Computed values

Compound	Space group	Case	Theory	Remark	Result	observed
AlGaZnO₄	R3m	+1.5% uniaxial strain along [11-20]	PET-OMat-S (machine-learned potential)	-	volume 10.7 Å³/atom	-
Ge₃Si	P6̄m2	-1.5% uniaxial strain along [0001]	PBEsol	-	volume 21.9 Å³/atom	-
CsLaAl₂Ge₂	Pmm2	-1.2% biaxial strain in the (001) plane	PBE	-	density of states within about 0.2 eV of the Fermi level 0.620 states/eV per atom; mean in-plane stress, positive in tension -1.012 GPa	-
tin dioxide	P3₁21	-	LDA	-	volume 14.7 Å³/atom	SnO2 (P42/mnm): volume 11.97 Å³/atom (diffraction)
SnSi2CGe2	P3m1	at 2 GPa	PBEsol	-	volume 16.8 Å³/atom	-
Ti2VS4Se2	P3m1	-3% biaxial strain in the (0001) plane	PBE+D3(BJ)	-	volume 17.6 Å³/atom	-
ScSi2NbO8	I-4m2	-3.6% biaxial strain in the (110) plane	r2SCAN	-	volume 10.1 Å³/atom	-
sodium pertechnetate	I4₁/a	at 3 GPa	BLYP	-	electron effective mass 2.54 m_e	-
Cd₅SnS₂Se₄	P3m1	-	PBEsol	-	density 5.196 g/cm³; mean distance to the nearest neighbour 2.612 Å; lattice constant a 4.245 Å; lattice constant c 21.73 Å; mean distance from the Sn site to its 4 nearest neighbours 2.885 Å	-
YSc₂N₃	C2/m	+0.5% biaxial strain in the (001) plane	MACE-MPA-0+D3(BJ) (machine-learned potential)	without LO-TO splitting	highest zone-center phonon 625 cm-1	-
BiSb₃Zr₄O₁₄	R3̄m	-	HSE06@PBE	-	calculated smallest direct gap 3.212 eV	-
B2 RhAl	Pm-3m	-	r2SCAN	-	density of states within about 0.2 eV of the Fermi level 0.241 states/eV per atom; mean Fermi velocity 6.084 10⁵ m/s	-